GGA-PBEsol gives YMgCo2Ni2 in Imm2, no. 44 a formation energy from the elements of -0.24 eV atom⁻¹.

r²SCAN predicts that a neutral Ru vacancy defect in Ru3Ge7 in Im-3m, no. 229 (μ_Ru at the Ru-rich limit) has a defect formation enthalpy ΔHf of 1.60 eV.

r2SCAN+rVV10 gives Ga2GeTe in I-42d, no. 122 a volume per atom of 26.2 Å³/atom.

r²SCAN gives TaNbN in P4/nmm, no. 129 a weighted surface energy of the Wulff shape of 1.921 J m-2, a relative area of the most exposed facet family in the Wulff construction of 39 %, a Wulff shape flatness of 1.34, an equilibrium crystal shape (ECS) elongation of 1, a sphericity Ψ of the equilibrium particle shape of 0.86 and a formation energy of a 5 nm nanoparticle of -0.645 eV atom⁻¹.

r2SCAN+rVV10 gives kesterite-type Ag2ZnGeS4 a relative area of the {001} form in the equilibrium morphology of 0.0 %.

r²SCAN gives Ce2NiGe3 in P6/mmm (remark: the magnetic order is undecided) a maximum local magnetic moment of 0.96 μB, a Js of 0.19 T and an abs(P(EF)) of 44 %.

HSE predicts that tetragonal CsPb2Cl5 has a theoretical band gap of 4.79 eV. In the lab, it shows an optical gap of 4.27 eV (tetragonal layered, optical absorption).

r²SCAN predicts that Hf2Ti3Ge4 in Pnma, no. 62 has a volume per atom of 16.8 Å³/atom.

r²SCAN gives the (102) facet of Cu11Ga3 in Amm2, no. 38 a surface formation energy of 1.46 J m-2.

r2SCAN, against HSE06's band edges gives a substitutional Ir impurity at the vanadium site in scheelite-type YVO4 in I41/a, no. 88 a donor ionisation energy (EC − ED) of 2.29 eV, an acceptor charge transition level referenced to the VBM of 3.17 eV and a min(ET − EV, EC − ET) for the deepest defect level of 2.11 eV.

G0W0@r2SCAN (with r2SCAN's spin-orbit coupling added) predicts that CsZnP in P63/mmc, no. 194 has a theoretical smallest direct gap from G0W0 with spin-orbit coupling of 1.66 eV and a theoretical energy difference between the lowest direct and fundamental quasiparticle gaps (G₀W₀ including spin–orbit coupling) of 0.32 eV.

r²SCAN predicts that KCu2NbS4 in Ama2, no. 40 has a volume per atom of 23.7 Å³/atom.